{"compound": "Mg3SSe2", "space_group": "Immm", "system": "+1% isotropic strain within the (001) plane", "method": "DFT (PBEsol)", "cell volume per atom [Å^3/atom]": 19.5}
{"compound": "NbTa4", "space_group": "I4/mmm", "method": "r²SCAN+SOC", "cell volume per atom [Å^3/atom]": 18.0}
{"compound": "Mo6RuCo", "space_group": "Pm-3", "method": "optB86b-vdW", "cell volume per atom [Å^3/atom]": 14.8}
{"compound": "VB2", "space_group": "R-3m", "method": "MACE-MPA-0 (machine-learned potential)", "cell volume per atom [Å^3/atom]": 8.4, "measured": "VB2 (P6/mmm): volume 7.82 Å³/atom (diffraction)"}
{"compound": "Ca5Se4Te", "space_group": "I4/m", "system": "-1% isotropic strain within the (001) plane", "method": "WC", "cell volume per atom [Å^3/atom]": 26.2}
{"compound": "SrYGa4", "space_group": "I-4m2", "method": "HSE06 hybrid DFT", "cell volume per atom [Å^3/atom]": 23.0}
{"compound": "ZrIrCoAl", "space_group": "F-43m", "system": "+1.2% biaxial strain in the (001) plane", "method": "vdW-DF-cx", "cell volume per atom [Å^3/atom]": 15.0}
{"compound": "chromium tetraphosphide (CrP4)", "space_group": "Immm", "method": "DFT (PBEsol)", "cell volume per atom [Å^3/atom]": 15.9}